monoclinic Mg4STe3 (Cm), -2% biaxial strain in the (001) plane by PET-OMAD-S (machine-learned potential) -> volume 29.8 Å³ per atom
trigonal Ag2AuSn2 (P3m1) by SOGGA -> enthalpy of formation -0.03 eV/atom
rhombohedral LiLa2NbO6 (R3) by GW (G0W0 from r2SCAN) -> theoretical VBM–CBM gap 5.49 eV
orthorhombic SrMg2Ti2O7 (Imm2) by rigid-ion Morse (force field) (remark: doubtful; without LO-TO splitting) -> highest phonon wavenumber at q = 0 (without LO–TO splitting) 746 1/cm
In2Al3As2Sb3 (R3m), on the lattice of In2Ga3As2Sb3 by HSE06 -> theoretical smallest valence-to-conduction band gap at the same k-point 0.265 eV
trigonal Mg3Cd2HgTe6 (P3m1) by r2SCAN (remark: doubtful: two programs disagree under PBEsol) -> κL perpendicular to c at room temperature 3.244 W/m·K
L12 CrPt3 (Pm-3m), -1.5% biaxial strain in the (001) plane by LDA -> volume 13.8 Å³ per atom; vs measured: unstrained CrPt3 (Pm-3m): volume = 14.52 Å³/atom (diffraction)
triclinic RbCdSbBr3Cl3 (P1), -1.6% uniaxial strain along [100] by r2SCAN -> longest Sb–neighbour distance in the first coordination sphere 2.846 Å, average strain perpendicular to the loading direction 0.692 %
tetragonal Na2CdSnSe4 (I-4) by r2SCAN -> low-frequency dielectric constant 7.9
rhombohedral Al2Ga3P4Sb (R3m) by HSE06 -> effective mass of electrons 0.37 m_e
rhombohedral RbIF6 (R-3) by r2SCAN (remark: doubtful) -> hole conductivity effective mass (directional harmonic mean) 6.175 m_e
Ti3Mo3RhCu (R3) by r2SCAN -> volume 15.0 Å³ per atom